beta-bismuth(I) iodide by DFT (r2SCAN) → calculated E_g 0.97 eV [experiment: band gap = 0.14 eV (ARPES on cleaved)]
Cd4ZnS5 (I-4m2) by hybrid DFT (HSE06) → calculated E_g 2.26 eV
Hg3SSe2 (No. 156), under uniaxial strain of +2% in the [0001] direction by BLYP+D3 → calculated E_g 0.00 eV
face-centered tetragonal indium metal, under uniaxial strain of +2% in the [001] direction by TM → calculated E_g 0.00 eV [experiment: unstrained In (I4/mmm): band gap = 0 eV (a metal, no gap)]
CdPb4S3Se2 (No. 139), under uniaxial strain of -1.2% in the [001] direction by GW (G0W0@r2SCAN) → calculated E_g 0.97 eV
CoTa7 (No. 229), at the lattice parameters of V7Co by PBEsol+DMFT → calculated E_g 0.00 eV
Rh2BaB2 (No. 139) by MS2 → calculated E_g 0.00 eV
SnPb3Cd2S6 (No. 156) by DFT (PBEsol) → calculated E_g 0.31 eV
barium lithium orthosilicate (Li2BaSiO4) (No. 121), -2% biaxial strain parallel to (100) by GW (G0W0@HSE06) → calculated E_g 7.52 eV
TaNaI6 (No. 12), +2% biaxial strain parallel to (010) by GLLB-SC → calculated E_g 1.86 eV
L12 Rh3V, +2.4% biaxial strain in (111), no Poisson relaxation by DFT (r2SCAN) → calculated E_g 0.00 eV
hexachlorobenzene (perchlorobenzene) by HSE06+D3(BJ) → calculated E_g 4.35 eV
C4H4Br2 (P-1) by DD-RSH-CAM → calculated E_g 5.31 eV
C10H8N2 (P21/c), at 1.5 GPa by HSE06+D3 → calculated E_g 4.04 eV
SnPdU (No. 194) by HISS → calculated E_g 0.00 eV [experiment: band gap = 0 eV (CaIn2 type, a metal, no gap)]
NiGeO3 (No. 148), R-3 chemical order, 25% hetero-pairs by DFT (r2SCAN) → calculated E_g 2.67 eV